DFT results

| compound | symmetry | system | theory | remark | mean atomic volume [Å³/atom] | measured |
|---|---|---|---|---|---|---|
| monoclinic NbCl5 | P21/c | - | PBE+D3(BJ) | - | 30 | volume = 26.72 Å³/atom (diffraction) |
| L21 TiNi2In | - | +1.5% isotropic strain within the (001) plane | DFT-r2SCAN | - | 14 | - |
| rock-salt NbC | Fm-3m | - | optB88-vdW | - | 11 | volume = 11.16 Å³/atom (diffraction) |
| monoclinic NbPtSe4 | P2/m | pressurized to 8 GPa | GFN1-xTB (tight binding) | doubtful: it relaxed to a cell whose proportions differ from the given one's by over 8% | 16 | - |
| trigonal W2S3Se | P3m1 | - | GFN1-xTB (tight binding) | - | 17 | - |
| rhombohedral Hf2Zr2C3N | R3m | - | DFT (LDA) | - | 12 | - |
| orthorhombic Na2MnTlF7 | Ima2 | - | PBE+U | - | 15 | - |
| Ir | - | - | MS2 | - | 14 | volume = 14.15 Å³/atom (diffraction) |
| rhombohedral BaHfPCl | R3m | - | PET-OMat-S (machine-learned potential) | - | 25 | - |
| orthorhombic ZrAs2 | Pnma | +3% isotropic strain within the (100) plane | PET-OMAD-S (machine-learned potential) | - | 19 | unstrained ZrAs2 (Pnma): volume = 18.87 Å³/atom (diffraction) |
| K2SeBr6 | Fm-3m | - | DFT (LDA) | - | 29 | volume = 30.91 Å³/atom (diffraction) |
| WZ AlAs | - | - | SevenNet-0 (machine-learned potential) | - | 24 | AlAs (F-43m): volume = 22.67 Å³/atom (diffraction) |
| monoclinic LuTa3O9 | P21/m | -1.5% isotropic strain within the (100) plane | DFT-PBEsol | - | 12 | - |
| RbKMg2F6 | Fm-3m | - | DFT-PBEsol | - | 13 | - |
| Al4PAs3 | I-42m | - | DFT (LDA) | - | 22 | - |
| trigonal YScAlN3 | P3m1 | - | DFT (LDA) | - | 11 | - |